[vdW-DF3-opt2] ScCoBN (P4/nmm), (100) face, 9.9 Å thick film: average DOS within approximately ±0.2 eV of the Fermi level = 0.456 states/eV per atom
[SevenNet-l3i5 (machine-learned potential)] YLuHf4C3N3 (P2/m): polycrystalline transverse sound velocity = 3.421 km/s, ΘD (elastic) = 480.5 K
[r2SCAN] orthorhombic chromium monoboride: volume per atom = 8.2 Å³/atom [lab value: volume 8.50 Å³/atom (diffraction)]
[PBEsol] barium scandium arsenide BaSc2As2 (I4/mmm), (100) face, 6.6 Å thick film: mean nearest-neighbor separation = 2.786 angstrom, distance between the top and bottom atomic planes of the slab = 4.593 angstrom, shortest interatomic distance = 2.584 angstrom
[LDA] V2W2CN3 (Fmm2), P(N) center (next to 4 V and 2 W), 1-in-9 replacement (remark: doubtful: it includes the strain energy of another functional's geometry): substitution energy E_sub = 3.39 eV
[LDA] ScIn2Al2N5 (Cm), neutral In-on-Al antisite (site 2 of 2), 30-atom cell, from the pure elements (remark: doubtful: it includes the strain energy of another functional's geometry): defect formation energy = 2.70 eV
[HISS+SOC] cesium zinc arsenide Cs4ZnAs2 (R-3m), (11-20) face, 12.3 Å thick film: calculated band gap = 1.03 eV
[HSE06] ordered Cs1.5Rb0.5KSb (P3m1), Ba(K) center (site 1 of 2), 1-in-8 replacement (remark: doubtful: it includes the strain energy of another functional's geometry): substitution energy E_sub = -0.46 eV
[mBEEF] SrMg9Pd3 intermetallic (P-1), V(Pd) (q = 0) center (next to 8 Mg and 2 Pd), 26 atoms per supercell: average DOS within approximately ±0.4 eV of the Fermi level = 0.457 states/eV per atom
[LDA] Ir4Cu intermetallic (I4/m), (101) face, 12.8 Å thick film: average DOS within approximately ±0.2 eV of the Fermi level = 0.958 states/eV per atom
[rSCAN] ordered BeSiAs0.5P1.5 (Pm) (remark: doubtful: the gap is so narrow that the bands may be inverted): electron band mass = 0.35 m_e
[GFN1-xTB (tight binding)] Ge5Si2C (Cmm2), Ge(i) (q = 0) center, 32 atoms per supercell: average DOS within approximately ±0.4 eV of the Fermi level = 0.118 states/eV per atom
[PET-OMat-S (machine-learned potential)] Pd2Au3CuSn6 intermetallic (P-3m1): E_form = -0.28 eV/atom
[r2SCAN+SOC] MgTiTa intermetallic (P4/nmm), (110) face, 4.6 Å thick film (remark: doubtful: it includes the strain energy of another functional's geometry): E_surf = 1.77 J m-2
[PBEsol] Ta6Al7 intermetallic, (10-11) surface slab, thickness ≈ 13 Å: a-axis lattice constant = 5.101 angstrom, unit cell dimension b = 18.57 angstrom, mean nearest-neighbor separation = 2.629 angstrom, thickness excluding van der Waals radii = 12.73 angstrom
[PBEsol] Ba2Sr8Mg (C2/m): calculated band gap = 0.00 eV
[r2SCAN] Sc6PtBi2 intermetallic (P31m), Pt(Bi) (q = 0) center, 27 atoms per supercell: average nearest-neighbor outward relaxation at the defect site = -0.202 angstrom, maximum change in position of a host atom = 0.409 angstrom
[vdW-DF3-opt1] Pd2CuIn (I4/mmm), (100) surface, 6.1 Å film: E_vac − EF = 4.66 eV
[PBEsol] Heusler TiCo2Sn, (110) face, 8.5 Å thick film: magnetization M = 0.17 μ_B/atom
[HSE06] wolframite-type scandium niobate, Li(Sc) center, 1-in-8 replacement: substitution energy E_sub = 9.60 eV
[PBEsol] francium chromium selenide FrCrSe2 (R-3m), (11-20) face, 3.9 Å thick film: maximum site-projected spin moment = 2.878 μ_B
[HSE06] ZrSi2-type hafnium digermanide, (100) face, 3.8 Å thick film: E_vac − EF = 4.43 eV
[r2SCAN] zirconium tungsten germanide ZrWGe (Pnma), (100) face, 14.0 Å thick film: E_surf = 3.00 J m-2
[PBEsol] NbW3Mo8 intermetallic (Cmmm): incompressibility = 282 GPa
[PBEsol] barium zirconium nitride BaZrN2 (I-42d): elastic constant C13 = 72.95 GPa, elastic constant C33 = 75.70 GPa, elastic constant C44 = 37.50 GPa, νH = 0.354
[PBEsol] SrHg3 intermetallic (P63/mmc): average DOS within approximately ±0.4 eV of the Fermi level = 0.516 states/eV per atom
[N12] CaAg2In5 intermetallic (Immm), Zn(Ag) center, 1-in-6 replacement: average DOS within approximately ±0.4 eV of the Fermi level = 0.336 states/eV per atom
[PBEsol] rhodium gallium selenide RhGaSe3, Zn(Ga) center in a sheet, 1-in-4 replacement (remark: doubtful: the moment doesn't fit the electron count, so bands are partly filled on this k-mesh): calculated width of the largest electronic gap close to EF = 0.756 eV, calculated energy gap between occupied and unoccupied states = 0.000 eV
[HSE03] titanium nickel germanide TiNiGe2 (P4/nmm): average DOS within approximately ±0.2 eV of the Fermi level = 0.558 states/eV per atom
[r2SCAN+D3(BJ)-ATM] strontium digermanide (Pnma), V(Ge) (q = 0) center (site 1 of 3), 24 atoms per supercell (remark: doubtful): calculated width of the largest electronic gap close to EF = 0.224 eV
[r2SCAN] Mg3Y3PdCu2 (P-62m), (10-10) surface, 19.2 Å film: average DOS within approximately ±0.2 eV of the Fermi level = 0.922 states/eV per atom
[SevenNet-l3i5 (machine-learned potential)] LaYRuCu intermetallic (F-43m), (110) face, 9.8 Å thick film: E_surf = 0.55 J m-2